Simulation summary

## Sr2HfSnO6 (I4/m)
SevenNet-l3i5 (machine-learned potential) results
formation energy: -2.82 eV/atom

## B2NP (P-6m2)
LDA results
remark: without LO-TO splitting
highest zone-center phonon: 1373 cm-1

## boron subphosphide (R-3m)
PET-OMAD-S (machine-learned potential) results
formation energy: -0.28 eV/atom
experiment: formation enthalpy = -129.7 kJ/mol, or -0.19204 eV/atom (298 K, from white phosphorus; uncertainty up to 25 kcal/mol; assumed Debye temperature used, vapour equilibrium)

## cuprite cuprous oxide
GGA-PBEsol results
remark: doubtful
transverse speed of sound in a polycrystal: 0.833 km/s
elastic Debye temperature: 122.1 K
experiment: Debye temperature = 187.8 K (cubic, single crystal, 293 K, from elastic constants, from Hill average of single-crystal elastic constants, ultrasonic pulse)

## fluorite-type cobalt disilicide, biaxial ε_∥ = +1%, (001) plane
GGA-PBEsol results
volume: 12.6 Å³/atom
experiment: unstrained CoSi2 (Fm-3m): volume = 12.87 Å³/atom (diffraction)

## ordered GeSe0.25S0.75 (Pm-3m)
GGA-PBEsol results
lowest optical phonon at the zone centre (negative if imaginary): -96.82 cm⁻¹

## Si3GeSn2 (I-4m2)
GGA-PBEsol results
lattice constant a: 4.134 Å
lattice constant c: 17.56 Å
density: 4.362 g/cm³
mean distance to the nearest neighbour: 2.514 Å
shortest distance from Ge to its first shell of neighbours: 2.458 Å
longest distance from Ge to its first shell of neighbours: 2.458 Å

## Sb3InSe2Te4, nanosheet, +1.5% in-plane uniaxial strain perpendicular to the shortest lattice vector, other dimensions fixed
GGA-PBE results
mean distance to the nearest neighbour: 2.917 Å
height between the outermost atoms: 6.966 Å
shortest distance from Sb to its first shell of neighbours: 2.880 Å
longest distance from Sb to its first shell of neighbours: 3.243 Å

## Ga2AlN3 (P3m1), biaxial ε_∥ = +4.5%, (0001) plane
GGA-PBEsol results
volume: 11.9 Å³/atom

## IrIn (Pm-3m), biaxial ε_∥ = +1%, (001) plane
PET-OMat-S (machine-learned potential) results
volume: 17.3 Å³/atom

## germanium selenide, nanosheet
GGA-PBE results
lowest optical phonon at the zone centre (negative if imaginary): 72.98 cm⁻¹

## layered lithium nickel oxide (R-3m), biaxial ε_∥ = +3.6%, (0001) plane
WC results
magnetic moment: 0.25 μB/atom